Calculations on SrMg2TeO6 in #148 (at 5 GPa) with r2SCAN+D4 (remark: without LO-TO splitting) yield an ω_max(Γ) of 786 cm-1.
With HISS, we obtain for HfTiS2Se2 in #12 a computed lowest direct bandgap of 0.996 eV.
With DFT-r2SCAN, we obtain for Ti2Sn in #189 a mass per unit volume of 6.374 g cm⁻³, a ⟨d_NN⟩ of 2.908 angstrom, a lattice parameter a of 5.259 angstrom, a c lattice constant of 4.665 angstrom and an avg. NN distance at the Sn site (12 neighbors) of 2.967 angstrom.
Calculations on Mg2HgZnTe4 in Pmm2 (-0.8% biaxial strain in the (100) plane) with MACE-MPA-0 (machine-learned potential) yield a V/N of 34 Å³ per atom.
With TM, we obtain for Ga2AlP3 in #119 (+1.5% biaxial strain in the (001) plane) a computed energy gap of 1.4 eV.
With SevenNet-l3i5+D3(BJ) (machine-learned potential), we obtain for GeGaSbSe in #156 a V/N of 26 Å³ per atom.
Calculations on Si3CSn2 in #44 (+1.5% biaxial strain in the (100) plane) with DFT-PBEsol yield a V/N of 21 Å³ per atom.
When unstrained TiS2 (C2/m) is measured, the volume is 39.12 Å³/atom (diffraction). Calculations on spinel titanium disulfide (-0.75% biaxial strain in the (110) plane) with DFT-PBEsol yield a V/N of 18 Å³ per atom.
Experimentally, TiO2 (phase not stated) has a band gap of 3.05 eV (at T above 800 K). With DFT-HSE06, we obtain for TiO2 (titanium dioxide) in #59 a computed energy gap of 4.8 eV.
Calculations on RbYIn2Cl6 in #146 with DFT-r2SCAN yield a directionally averaged hole effective mass (harmonic mean) of 4.538 m_e, an elastic stiffness constant C11 of 22.75 GPa, an elastic stiffness constant C12 of 21.91 GPa, an elastic stiffness constant C13 of 9.59 GPa and an elastic stiffness constant C33 of 7.52 GPa.
With PET-OMAD-S (machine-learned potential), we obtain for CdN6 in #5 (at 10 GPa) a V/N of 11 Å³ per atom.
With EAM (force field), we obtain for Cu3Ti in #225 a lowest ω_opt(Γ) (< 0 if imaginary) of 172.5 cm-1.